{"formula": "CuP2", "sg": "P21/c", "case": "+2.4% uniaxial strain along [010], other dimensions held", "observed": "CuP2 (monoclinic, P21/c): highest zone-centre phonon = 496 cm⁻¹ (film, 300 K, Raman)", "xc": "PBEsol", "remark": "without LO-TO splitting", "highest Γ-point phonon frequency [cm-1]": 476}
{"formula": "rhombohedral Al4LiPd", "sg": "R-3m, no. 166", "case": "P = 7.5 GPa", "xc": "LDA", "near-Fermi-level density of states (DOS, window half-width ≈ 0.2 eV) [states/eV per atom]": 0.350}
{"formula": "Mo4S5Se3", "sg": "P3m1", "xc": "LDA", "average electron effective mass [m_0]": 0.66}
{"formula": "orthorhombic HfZrSrBaO6", "sg": "Pmmm, no. 47", "xc": "r2SCAN", "remark": "doubtful", "m_h* (harmonic average over directions) [m_0]": 1.294}
{"formula": "tetragonal TiBaO3", "sg": "P4mm, no. 99", "observed": "electron mass = 6.5 m_e (n-type)", "xc": "LDA", "average electron effective mass [m_0]": 0.55}
{"formula": "rhombohedral Sn2SeTe", "sg": "R-3m, no. 166", "xc": "mBJ", "calculated energy gap [eV]": 0.15}
{"formula": "trigonal Sn2GeSi", "sg": "P3m1, no. 156", "case": "P = 4.5 GPa", "xc": "GFN1-xTB (tight binding)", "remark": "without LO-TO splitting", "highest Γ-point phonon frequency [cm-1]": 387}
{"formula": "tetragonal TiZrCa2O6", "sg": "I4/m, no. 87", "xc": "PBEsol", "ΔE_f [eV per atom]": -3.28}
{"formula": "orthorhombic GaB5As6", "sg": "Pmm2, no. 25", "case": "uniaxial strain ∥ [001]: -3%, transverse dimensions constant", "xc": "GFN1-xTB (tight binding)", "E_strain [meV atom⁻¹]": 9.601, "uniaxial stress σ (positive in tension) [GPa]": -7.129}
{"formula": "Ti2Al3C4", "sg": "P63/mmc", "case": "on the lattice of Hf2Al3C4", "xc": "PBEsol", "near-Fermi-level density of states (DOS, window half-width ≈ 0.4 eV) [states/eV per atom]": 0.182}
{"formula": "TaNbO4", "sg": "P21/c", "case": "-0.5% biaxial strain in the (010) plane", "xc": "r2SCAN", "average volume per atom [Å3/atom]": 11.7}
{"formula": "rock-salt HoAs", "case": "+3% biaxial (110) strain at constant perpendicular cell length", "xc": "PBE", "remark": "not the ground state; doubtful", "near-Fermi-level density of states (DOS, window half-width ≈ 0.2 eV) [states/eV per atom]": 8.611, "electron spin polarization in an energy window around E_F [%]": -97.21}
{"formula": "tetragonal HfNiLa2O6", "sg": "P4/mmm, no. 123", "xc": "PBEsol", "remark": "doubtful", "net magnetic moment μ [μB per atom]": 0.06}
{"formula": "hexagonal Ir6GeSi2", "sg": "P-62m, no. 189", "xc": "SCAN", "remark": "doubtful: it includes the strain energy of another functional's geometry", "ΔE_f [eV per atom]": -0.10}
{"formula": "cubic TiSc3N4", "sg": "Pm-3m, no. 221", "xc": "RPBE", "bulk modulus B [GPa]": 204}
{"formula": "trigonal LaZnKH6", "sg": "P3m1, no. 156", "xc": "r2SCAN+D3(BJ)-ATM", "frequency of the lowest Γ-point optical mode (negative values denote imaginary frequencies) [cm-1]": 112.4, "average high-frequency dielectric constant": 5.954}
{"formula": "Al2Mo", "sg": "Fm-3m", "xc": "PBE", "remark": "without LO-TO splitting", "highest Γ-point phonon frequency [cm-1]": 271}
{"formula": "bcc W", "observed": "volume = 15.85 Å³/atom (298 K, diffraction)", "xc": "RPBE", "average volume per atom [Å3/atom]": 16.3}
{"formula": "Ag3Cu3Sn2", "sg": "Pm", "case": "+3% biaxial strain in the (001) plane", "xc": "revPBE", "average volume per atom [Å3/atom]": 18.4}
{"formula": "anti-CdI2-type Ti2O", "sg": "P-3m1", "xc": "GFN1-xTB (tight binding)", "near-Fermi-level density of states (DOS, window half-width ≈ 0.2 eV) [states/eV per atom]": 2.029, "⟨v_F⟩ [10⁵ m/s]": 0.804}
{"formula": "WHfCAl", "sg": "R3m", "xc": "MACE-MPA-0 (machine-learned potential)", "bulk modulus B [GPa]": 184}
{"formula": "monoclinic PtSnS4", "sg": "P2/m, no. 10", "case": "biaxial ε_∥ = +1%, (001) plane", "xc": "HSE06@PBE", "calculated minimum direct energy gap [eV]": 1.743}
{"formula": "In", "sg": "Im-3m", "xc": "r2SCAN", "near-Fermi-level density of states (DOS, window half-width ≈ 0.2 eV) [states/eV per atom]": 0.454, "⟨v_F⟩ [10⁵ m/s]": 15.56, "C11 [GPa]": 36.33, "C12 [GPa]": 41.93, "C44 [GPa]": 6.56}
{"formula": "tetragonal Fe2YB2", "sg": "I4/mmm, no. 139", "case": "biaxial ε_∥ = -3%, (100) plane", "xc": "MACE-MPA-0 (machine-learned potential)", "E_strain [meV atom⁻¹]": 22.14, "average in-plane stress (tensile positive) [GPa]": -9.360}
{"formula": "FeVCl6", "case": "atomically thin sheet", "xc": "RPBE", "work function Φ [eV]": 6.21}
{"formula": "tetragonal MoWN", "sg": "I41md, no. 109", "case": "uniaxial [110] strain of -1%", "xc": "PET-MAD-S 1.6 (machine-learned potential)", "E_strain [meV atom⁻¹]": 1.052, "uniaxial stress σ (positive in tension) [GPa]": -2.962}
{"formula": "SnSiO4", "sg": "Pc", "case": "+1.5% biaxial strain in the (001) plane", "xc": "PET-OMAD-S (machine-learned potential)", "E_strain [meV atom⁻¹]": 0.635, "average in-plane stress (tensile positive) [GPa]": 0.399}
{"formula": "α-AlLi3H6", "case": "uniaxial [0001] strain of +1%", "xc": "PBE+D3(BJ)", "m_h* (harmonic average over directions) [m_0]": 0.999}
{"formula": "tetragonal AlScN2", "sg": "P4/mmm, no. 123", "case": "biaxial ε_∥ = -1.6%, (110) plane", "xc": "PBEsol", "unit-cell parameter a [Å]": 3.028, "c [Å]": 4.246, "crystal density [g/cm^3]": 4.265, "mean nearest-neighbor separation [Å]": 2.113, "minimum first-shell coordination distance d_min of Sc [Å]": 2.113, "maximum distance from Sc to its first-shell neighbors [Å]": 2.169}
{"formula": "trigonal B2AlP2As", "sg": "P3m1, no. 156", "case": "uniaxial [0001] strain of -1.2%", "xc": "PBE", "E_strain [meV atom⁻¹]": 2.048, "uniaxial stress σ (positive in tension) [GPa]": -3.349}
{"formula": "orthorhombic Ta2O5", "sg": "Pbam, no. 55", "observed": "Ta2O5 (Amm2): band gap = 4.0 eV (powder, diffuse reflectance)", "xc": "HSE06@PBE", "calculated minimum direct energy gap [eV]": 4.824}
{"formula": "hexagonal Pt2SrCaO6", "sg": "P-6m2, no. 187", "xc": "PBEsol", "ΔE_f [eV per atom]": -1.49}